pre-perovskite PbTiO3 (space group I4/m), V substituting for Ti, 12.5% V by PBE (remark: doubtful) => maximum local spin moment 0.624 Bohr magnetons
Li2Ga2AlGe (space group P1) by r2SCAN+rVV10 (remark: doubtful: it includes the strain energy of another functional's geometry) => formation enthalpy -0.23 eV/atom
Cs1 K1 O2 Tl2 (space group P1̄) by vdW-DF2 => formation enthalpy -1.24 eV/atom
Ca3 Si8 Sr1 (space group C222) by PBEsol (remark: doubtful) => DOS near E_F (about ±0.4 eV) 0.275 states/eV per atom
Cr1 Fe2 Hf1 (space group P4/mmm), Zr_Hf defect, 12.5% Zr by PBEsol => unit-cell edge length a 2.802 Å, lattice constant c 6.466 Å, mean dopant–neighbour distance over the 12 closest atoms 2.784 Å, relative change in mean atomic volume 0.173 %
Cs1 In1 O2 (space group P6₃/mmc), neutral Va_O defect, 32-atom cell, from the pure elements by PBEsol => formation enthalpy 4.38 eV
Co1 Ni2 (space group C2/m) by PET-OMat-S (machine-learned potential) => bulk modulus 189 GPa
CsMgCl3 (space group P63/mmc), (10-10) surface, 6.2 Å film by PBE0@PBE => computed band gap E_g 7.06 eV; vs observed: bulk CsMgCl3 (P63/mmc): band gap 8.5 eV
Zr3Ti5N4 (space group Amm2), neutral Ti-on-Zr antisite (site 2 of 3), 24-atom cell, from the pure elements by AM05 (remark: doubtful: it includes the strain energy of another functional's geometry) => formation enthalpy -0.02 eV
Ba1 I2 (space group P31m), neutral Baᵢ defect, 27-atom cell by PBE => computed width of the largest electronic gap close to E_F 2.750 eV, computed electronic gap between occupied and empty levels 0.000 eV
Hf1 S2 Se2 Zr1 (space group Cm) by PBE+D3(BJ) => average volume per atom 23.0 A^3/atom
α-WB (space group I4₁/amd), (110) slab, 5.5 Å film by r2SCAN => nearest-neighbor distance averaged over all atoms 2.066 Å, height difference between the highest and lowest nuclei in the film 4.487 Å, shortest interatomic contact 1.817 Å
Al1 In2 N6 Sc3 (space group Cm) by PBEsol => ΔH_mix relative to ScInN₂ (Cm) and ScAlN₂ (Cm) 32.80 meV per atom
Al1 Mn3 (space group Fm3̄m), (110) slab, 4.0 Å film by PBE (remark: not the ground state; doubtful: the cells may be in different spin or electronic states, so their differences needn't come from the stated change) => DOS near E_F (about ±0.2 eV) 1.069 states/eV per atom, electron spin polarization in an energy window around E_F -5.00 %, maximum local spin moment 2.566 Bohr magnetons
3R-WS2 (space group R3m), neutral S-on-W antisite, 36-atom cell, W-rich by PET-OMat-S (machine-learned potential) (remark: doubtful: it includes the strain energy of another functional's geometry) => formation enthalpy 7.08 eV
Li2ClI (space group R-3m), neutral I vacancy, 28-atom cell, from the pure elements by PBE => formation enthalpy 3.17 eV